Simulation summary

1. La3AlO (Pm-3m, no. 221): mBEEF (remark: doubtful: it includes the strain energy of another functional's geometry) energy of formation -1.4 eV per atom
2. Cs2SeF2Br3Cl (Fmm2, no. 42): r2SCAN+D3(BJ)-ATM highest zone-centre vibration of the computed cell 447.8 cm⁻¹
3. ScGaSe2O6F2 (Pm): optB88-vdW mean electron mass 0.70 electron masses
4. Sn2NbTe2 (I4/mmm, no. 139): optB88-vdW volume 27 Å³ per atom
5. BeZn4S5 (I-4m2, no. 119): r²SCAN mean electron mass 0.23 electron masses
6. Ti2Rh (I4/mmm, no. 139), +1% biaxial strain parallel to (100), zero out-of-plane strain: LDA density of states within about 0.2 eV of the Fermi level 0.535 states/eV per atom, mean Fermi velocity 3.753 10⁵ m/s
7. SrInGaSnO6 (R3, no. 146): r²SCAN (remark: doubtful) hole mass (harmonic mean over directions) 3.018 m_e
8. LaAlO3 (Imma, no. 74), same cell size and shape as YAlO3: r²SCAN mean distance to the nearest neighbour 1.988 Å, mean distance from the La site to its 5 nearest neighbours 2.570 Å
9. TaSiAs (P4/nmm, no. 129): HSEsol calculated band gap 0.0 eV
10. ScAgTiS4 (Imma, no. 74): PBEsol lowest optical phonon at the zone centre (negative if imaginary) 52.50 cm⁻¹
11. MgTi2Sn (P4/mmm, no. 123): PET-MAD-S 1.6 (machine-learned potential) volume 19 Å³ per atom
12. Pd2PtSn4 (C2/m, no. 12): MACE-MPA-0 (machine-learned potential) transverse speed of sound in a polycrystal 1.730 km/s, elastic Debye temperature 209.3 K
13. In6AlP6Sb (R3m, no. 160): PBEsol energy of formation -0.2 eV per atom
14. AgNaSn2I6 (R3): SevenNet-0 (machine-learned potential) volume 41 Å³ per atom
15. BaPbF6 (R-3), +6.75% shear strain between [1-100] and [0001]: LAK calculated band gap 3.9 eV
16. orthorhombic SnS (Pnma, no. 62), at p = 4.5 GPa: PET-OMAD-S (machine-learned potential) volume 21 Å³ per atom [experiment: SnS (Pnma) at ambient pressure: volume 24.54 Å³/atom (diffraction)]